Computed values

| compound | symmetry | case | lab value | functional | remark | result |
|---|---|---|---|---|---|---|
| Pt2NiCd (010) surface | C2/m | 6.9 Å film | - | DFT (LDA) | - | density of electronic states g(E) within roughly 0.2 eV on either side of the Fermi level 1.322 states/eV per atom |
| VOCl | - | sheet | - | DFT-r2SCAN | - | density of electronic states g(E) within roughly 0.4 eV on either side of the Fermi level 0.298 states/eV per atom; spin polarisation near the Fermi level 100 %; maximum site-projected spin moment 1.859 Bohr magnetons |
| LiMnF3 | P6322 | - | - | DFT-PBE | not the ground state | a-axis length 5.179 Å; length of lattice vector c 4.845 Å |
| GaSb | R3m | mercury substituting for gallium (HgGa), under -1.5% of biaxial strain in the (111) plane, 1 in 16 | - | DFT (LDA) | doubtful: it includes the strain energy of another functional's geometry | substitution energy 0.64 eV |
| LaRhGe3 | I4mm | (100) surface, 4.4 Å film | - | vdW-DF-C09 | doubtful: it includes the strain energy of another functional's geometry | E_surf 1.30 J/m^2 |
| WC-type HfN | - | - | HfN (Fm-3m): volume = 11.53 Å³/atom (diffraction) | DFT-PBEsol | - | average volume per atom 11.7 A^3/atom |
| WMoO6 | Pm | nanosheet, 1 layer | - | HSE06@PBE | - | theoretical lowest direct bandgap 3.783 eV |
| Cr2C (10-10) surface | P-3m1 | 7.3 Å film | - | DFT-PBE | doubtful | density of electronic states g(E) within roughly 0.2 eV on either side of the Fermi level 0.844 states/eV per atom |
| InAlP2 (11-20) surface | P3m1 | 10.0 Å film | - | DFT-r2SCAN | - | valence band maximum below the vacuum level 5.66 eV |
| BaSr3Cl8 | Pm-3m | - | - | DFT-PBEsol | - | average high-frequency dielectric constant 3.029; orientationally averaged refractive index in the long-wavelength limit 1.740; optical anisotropy Δn (n_e − n_o) 0.000 |
| ZrTi2 | P-6m2 | - | - | EAM (force field) | - | average volume per atom 19.7 A^3/atom |
| BaCa2NSb | P4/mmm | oxygen substituting for nitrogen (ON), 25% O | - | PW91 | doubtful | M_tot per cell 0.000 Bohr magnetons; maximum site-projected spin moment 0.000 Bohr magnetons |
| MnP-type PdGe (010) surface | - | 5.3 Å film | - | DFT-PBEsol | - | E_surf 1.31 J/m^2 |
| monoclinic GaAlO3 (100) surface | C2/m | 11.7 Å film | - | DFT-PBEsol | - | electron affinity (EA) 3.72 eV |
| ScAlGaN3 | C2/c | (010) surface, 13.9 Å film | - | DFT-r2SCAN | - | valence band maximum below the vacuum level 4.31 eV |
| zinc-blende CuCl (110) surface | - | 13.1 Å film | - | DFT-PBEsol | doubtful: the cells may differ in a second way, such as a distortion that only some of them made, so their differences needn't come from the stated change | E_surf -0.06 J/m^2 |